Simulation summary

Compound & Symmetry & System & Functional & Remark & Result & measured \\
\hline
MnFeHfGa$_2$ & I$\bar{4}$m2, #119 & - & GGA-PBEsol & doubtful & magnetocrystalline anisotropy K per atom (K > 0 for an easy axis) 0.332 meV per atom; magneto-crystalline anisotropy energy (MAE) per volume (positive values favour an easy axis) 3.610 MJ/m³ & - \\
fct CoPt & - & (001) in-plane biaxial strain of +1.5% & GGA-PBEsol & doubtful & magnetocrystalline anisotropy K per atom (K > 0 for an easy axis) 0.490 meV per atom; magneto-crystalline anisotropy energy (MAE) per volume (positive values favour an easy axis) 5.992 MJ/m³ & unstrained CoPt (P4/mmm): magnetic anisotropy constant = 4.9 MJ/m³ \\
CoAg2Cu2 & I4/mmm & +1% biaxial strain in the (001) plane & GGA-PBEsol & doubtful & magnetocrystalline anisotropy K per atom (K > 0 for an easy axis) 0.040 meV per atom; magneto-crystalline anisotropy energy (MAE) per volume (positive values favour an easy axis) 0.482 MJ/m³ & - \\
FePt$_4$PdSb & P4/mmm, #123 & - & GGA-PBEsol & doubtful & magnetocrystalline anisotropy K per atom (K > 0 for an easy axis) -0.113 meV per atom & - \\
RhNi$_4$ & I4/mmm, #139 & +2% equibiaxial strain in (001), other strain components zero & GGA-PBEsol & doubtful: differences from other cells or methods may come from unequal k-meshes, smearings or other settings & magnetocrystalline anisotropy K per atom (K > 0 for an easy axis) 0.030 meV per atom; magneto-crystalline anisotropy energy (MAE) per volume (positive values favour an easy axis) 0.409 MJ/m³ & - \\
Mn$_2$FePb$_3$ & Cmmm, #65 & - & LDA & doubtful: the result may have an error that comes from the set-up or the analysis & magnetocrystalline anisotropy K per atom (K > 0 for an easy axis) 0.610 meV per atom; magneto-crystalline anisotropy energy (MAE) per volume (positive values favour an easy axis) 5.300 MJ/m³ & - \\
CrFeIr$_2$ & Pmmm, #47 & - & LDA & - & magnetocrystalline anisotropy K per atom (K > 0 for an easy axis) -0.168 meV per atom; magneto-crystalline anisotropy energy (MAE) per volume (positive values favour an easy axis) -2.189 MJ/m³; orbital moment of the most magnetic element 0.077 Bohr magnetons; ν (Hill average) 0.238; polycrystalline longitudinal elastic wave velocity v$_l$ 5.868 km s⁻¹; transverse wave speed c$_T$ in a polycrystalline solid 3.439 km s⁻¹ & - \\
FeIr$_4$In$_3$ & P4/mmm, #123 & (001) in-plane biaxial strain of +2.4% & GGA-PBEsol & doubtful & magnetocrystalline anisotropy K per atom (K > 0 for an easy axis) 0.099 meV per atom; magneto-crystalline anisotropy energy (MAE) per volume (positive values favour an easy axis) 0.995 MJ/m³ & - \\